Simulation summary

* orthorhombic Au₄GeSb₂Sn in #74, ordered Imma structure with 46% unlike-atom pairs: PBEsol theoretical VBM–CBM gap 0.00 eV
* cubic AlCr₄Mo in #216, uniaxial strain ε = +1.5% along [110]: r2SCAN atomic volume 12.7 Å³/atom
* tetragonal Co₅Fe₇NiPt in #99, at p = 5 GPa: OFR2 net spin moment 2.13 Bohr magnetons per atom
* hexagonal InSiZr₆ in #187: PET-OMAD-S (machine-learned potential) G_VRH 32.25 GPa, aggregate Young's modulus Y (VRH) 88.03 GPa, single-crystal elastic constant C11 142.4 GPa, single-crystal elastic constant C12 109.4 GPa, single-crystal elastic constant C13 71.75 GPa, single-crystal elastic constant C33 186.9 GPa
* Mo4Co3Ir3 in P3m1: r2SCAN enthalpy of formation 0.12 eV atom⁻¹
* hexagonal AgCuO₄Y₂ in #187: HSE06 incompressibility 118 GPa
* monoclinic Ag₄GeS₆Si in #8, at p = 2 GPa: PET-OMat-S+D3(BJ) (machine-learned potential) atomic volume 20.2 Å³/atom
* cubic AgIn in #221: SCAN N(E) within ~0.2 eV of E_F 0.378 states/eV per atom, ⟨v_F⟩ 12.45 10⁵ m/s
* triclinic C₆H₁₈N₈O₆Se₂ in #2: PBEsol+D3 (remark: doubtful: it includes the strain energy of another functional's geometry) enthalpy of formation -0.64 eV atom⁻¹
* rhombohedral BaSSrTe in #160: LDA hole effective mass m_h* harmonically averaged over directions 0.446 m0, G_VRH 25.87 GPa, aggregate Young's modulus Y (VRH) 65.15 GPa, single-crystal elastic constant C11 76.35 GPa, single-crystal elastic constant C12 24.86 GPa
* monoclinic As₂In₄Sr in #12: PET-OMat-S (machine-learned potential) atomic volume 27.8 Å³/atom
* triclinic C₅H₆N₂O₅ in #2: r2SCAN+D3(BJ) atomic volume 9.0 Å³/atom; vs experiment: volume 9.51 Å³/atom (298 K, diffraction)
* rhombohedral Br₆MgSn in #148: PBEsol enthalpy of formation -1.04 eV atom⁻¹
* cubic HfPd₇ in #225, at p = 6 GPa: PBEsol N(E) within ~0.2 eV of E_F 0.874 states/eV per atom
* monoclinic MoNb₁₀ in #12: PBEsol atomic volume 17.3 Å³/atom
* orthorhombic B₆NP₅ in #25, (001) biaxial strain, ε = -1.5%: r2SCAN atomic volume 10.4 Å³/atom
* cubic AuSe₄W₂ in #227: WC N(E) within ~0.4 eV of E_F 1.046 states/eV per atom
* tetragonal Cd₃Ga₄PtSr₂ in #115, using the Sr₂PtZn₃Ga₄ cell parameters: HSE06 theoretical VBM–CBM gap 0.00 eV
* trigonal LaO₃Sc in #156, using the LaYO₃ cell parameters: LDA theoretical VBM–CBM gap 3.37 eV; vs experiment: unstrained LaO3Sc (Pnma): band gap 6.0 eV (onset of optical conductivity)
* PtHgF6 in R-3: r2SCAN enthalpy of formation -1.57 eV atom⁻¹
* Sc2Co3Si in P63/mmc: r2SCAN enthalpy of formation -0.50 eV atom⁻¹
* Sn3S5Te in P3m1: HSE06 N(E) within ~0.2 eV of E_F 0.104 states/eV per atom
* trigonal HfS₆TiV in #156: LDA (remark: doubtful: it includes the strain energy of another functional's geometry) enthalpy of formation -1.33 eV atom⁻¹
* monoclinic HKSn in #11: PBEsol lattice parameter a 5.285 Å, lattice constant b 4.601 Å, c-axis lattice parameter 7.048 Å, crystal density 3.311 g/cm^3, nearest-neighbor distance averaged over all atoms 2.105 Å, lattice angle β of the conventional cell 111.6 deg
* Zr2Co3NiSi4 in P-4m2: LDA theoretical VBM–CBM gap 0.00 eV
* rhombohedral S₂SnSr in #166: mBEEF atomic volume 26.8 Å³/atom
* rhombohedral Bi₂Cu₃KRb₂ in #166: PBEsol lowest ω_opt(Γ) (< 0 if imaginary) -55.32 cm⁻¹, onset energy of strong light absorption (abs. coeff. 10/μm) 1.593 eV, optical reflectivity at a wavelength of 589 nm 45.19 %, refractive index at 589 nm 4.133, k at 589 nm 1.953, refractive index at 193 nm 0.853
* hexagonal Ba₂Cl₂PTl in #187, (0001) biaxial strain, ε = +3%: MACE-MPA-0 (machine-learned potential) E_strained − E_unstrained 9.520 meV atom⁻¹, average in-plane stress (tensile positive) 1.311 GPa
* tetragonal Ag₂Al₄PtRh in #99: PBEsol lowest ω_opt(Γ) (< 0 if imaginary) 51.50 cm⁻¹
* YNi2Sb in P63/mmc: PBEsol N(E) within ~0.2 eV of E_F 0.726 states/eV per atom
* trigonal BeCd₅S₄Te₂ in #156: BEEF-vdW single-crystal elastic constant C44 12.24 GPa, isotropic Poisson ratio (VRH) 0.350, polycrystalline longitudinal sound velocity 3.725 km s⁻¹, isotropic aggregate V_S 1.790 km s⁻¹, Debye temperature Θ_D from the average sound velocity 198.2 K
* triclinic N in #2, at p = 1 GPa: PBEsol+D3 hole effective mass m_h* harmonically averaged over directions 4.111 m0